1. T-La2CuO4 in I4/mmm, tetragonal, (110) plane strained biaxially by +1.2%: PBEsol volume 13.3 Å³/atom; vs measured: unstrained La2CuO4 (Cmce): volume 13.63 Å³/atom (diffraction)
2. trigonal WMo3S7Te in P3m1, trigonal, (0001) plane strained biaxially by -2%: MACE-MPA-0+D3(BJ) (machine-learned potential) volume 17.8 Å³/atom
3. CaRh2P2 in I4/mmm: SevenNet-0 (machine-learned potential) volume 16.1 Å³/atom
4. chalcopyrite CuInSe2: PET-OMat-S (machine-learned potential) volume 25.4 Å³/atom; vs measured: volume 24.30 Å³/atom (293 K, diffraction)